Li2PdTeO6 [R3] by r²SCAN => calculated min. direct gap (incl. SOC) 2.32 eV
triclinic CaMn₂(P₂O₇)₂ [P1] by r2SCAN+U => bulk modulus 64 GPa
tetragonal YPuO₂Te [I4mm] by r2SCAN shifted to the HSE06 gap => static refractive index n(0) 2.50, ε∞ 6.27, real part of the complex refractive index at 589 nm 2.78, long-wavelength birefringence 0.236, birefringence at 589 nm 0.418, absorption threshold for vertical transitions at α = 1 μm⁻¹ 2.31 eV
monoclinic AlAsS₃ [C2/m] by HSE => calculated bandgap energy 2.00 eV
monoclinic CaZn(SO₄)₂ [C2/m] by r²SCAN => rate of change of the band gap with pressure 76.7 meV/GPa, calculated change in band gap per unit volumetric strain -4.65 eV, calculated aV (lowest direct gap) -6.21 eV, inverse volume compressibility 60.7 GPa
monoclinic CuMg₂Ta₂O₈ [C2/c] by r²SCAN => conduction-band effective mass along c 2.5 m0, conduction-band effective mass along b 4.2 m0, conduction-band effective mass along the bc-plane normal 34 m0
La6GaSi2 [Immm] by r²SCAN => energy width ΔE of the hyperbolic window 0.00 eV, average interband ε₂ between 800 and 2500 nm 41
trigonal MgPtSbO₆ [P3̄1c] by r²SCAN => heat of formation -1.44 eV atom⁻¹
orthorhombic BeGeCl₄ [Cmcm] by r2SCAN+rVV10 => effective hole mass parallel to a 0.41 m0, effective mass of holes in the c direction 7.0 m0, hole effective mass along the b axis 7.6 m0
orthorhombic Hf₆TaIn₅ [Cmmm] by r²SCAN => interband part of Im ε(ω) at a photon energy of 0.5 eV 82, interband part of Im ε(ω) at a photon energy of 0.75 eV 50, interband part of Im ε(ω) at a photon energy of 1 eV 36, interband part of Im ε(ω) at a photon energy of 1.25 eV 29, interband part of Im ε(ω) at a photon energy of 1.5 eV 22, interband part of Im ε(ω) at a photon energy of 2 eV 20
rhombohedral Cs₂Mg₃NpF₁₂ [R3̄m] by r2SCAN+U => modulus of the Np atomic spin moment with SO coupling 2.47 μB, total spin magnetic moment with spin-orbit coupling 2.87 μB per formula unit
orthorhombic CoNi₂Ir [Pmm2] by r²SCAN => average Bader volume of Co 10.5 Å3, average Bader volume of Ni 10.4 Å3, average Bader volume of Ir 15.8 Å3
orthorhombic Sr₈Cu₃In₄N₅ [Immm] by r²SCAN => reflectance (λ = 450 nm) 44 %, reflectance (λ = 550 nm) 43 %, reflectance (λ = 633 nm) 44 %, reflectance (λ = 650 nm) 44 %
monoclinic Ba₃BiSb [P2₁/c] by r2SCAN+rVV10 shifted to the HSE06 gap => principal refractive index at 589 nm (axis inclined 43° to c) 3.16, refractive index for 589 nm light polarised parallel to the b-axis 3.29, index of refraction at 32° to the a-axis for a wavelength of 589 nm 3.51
trigonal Zr₂Ni₃AuAl₂ [P3m1] by r²SCAN => density of states at the Fermi energy 0.28 per eV per atom
tetragonal NbWMo₂ [P4/mmm] by r²SCAN => interband part of Im ε(ω) at a photon energy of 0.5 eV 20, interband part of Im ε(ω) at a photon energy of 0.75 eV 20, interband part of Im ε(ω) at a photon energy of 1 eV 30, interband part of Im ε(ω) at a photon energy of 1.25 eV 35, interband part of Im ε(ω) at a photon energy of 1.5 eV 34, interband part of Im ε(ω) at a photon energy of 2 eV 22
rhombohedral CuRhSe₂ [R3̄m] by HSE => calculated direct gap Eg^dir 1.86 eV, calculated fundamental gap including spin–orbit effects 0.78 eV, calculated min. direct gap (incl. SOC) 1.80 eV
CrMnAs2 [Pmma] by r²SCAN => arsenic 4p occupation number per atom 3.9, DOS-weighted average of E − EF over occupied As 4p states -3.48 eV
orthorhombic LaCo₂In₅ [Immm] by r²SCAN => bulk modulus 69 GPa
InAl2SnS6 [C2/c] by r²SCAN => Fermi-level DOS projected onto In 5s orbitals (per eV per In atom) 0.023, Fermi-level DOS projected onto In 5p orbitals (per eV per In atom) 0.009, Fermi-level DOS projected onto Al 3p orbitals (per eV per Al atom) 0.056, Fermi-level DOS projected onto Sn 5s orbitals (per eV per Sn atom) 0.64, Fermi-level DOS projected onto Sn 5p orbitals (per eV per Sn atom) 0.041, Fermi-level DOS projected onto S 3p orbitals (per eV per S atom) 0.18
monoclinic Mg₂Pd₈Ga [C2/m] by r²SCAN => palladium 4d occupation number per atom 9.5, DOS-weighted average of E − EF over occupied Pd 4d states -2.64 eV, gallium 4s occupation number per atom 1.2, DOS-weighted average of E − EF over occupied Ga 4s states -6.86 eV, gallium 4p occupation number per atom 2.0, DOS-weighted average of E − EF over occupied Ga 4p states -3.78 eV
tetragonal TiNi₆Cu [P4/mmm] by r2SCAN with spin–orbit coupling => orbital magnetic moment of titanium with spins along c -0.004 μB, orbital magnetic moment of copper with spins along c 0.005 μB, orbital contribution to the Ti magnetic moment with spins oriented along the a axis -0.004 μB, orbital contribution to the Cu magnetic moment with spins oriented along the a axis 0.003 μB
tetragonal Sr₃Al₂O₆ [I4/mmm] by r2SCAN shifted to the HSE06 gap => static refractive index n(0) 1.80, ε∞ 3.24, real part of the complex refractive index at 589 nm 1.82, long-wavelength birefringence 0.024, birefringence at 589 nm 0.026, Abbe value 47 [observed: Sr3Al2O6 (Pa-3): refractive index = 1.728 (powder, at 589 nm, grain immersion)]
rhombohedral YCoNi₂ [R3̄m] by r²SCAN => worst-axis resistivity scaling figure of merit ρ0 × λ 18.3 ×10⁻¹⁶ Ω m², transport spin polarization Pt 39 %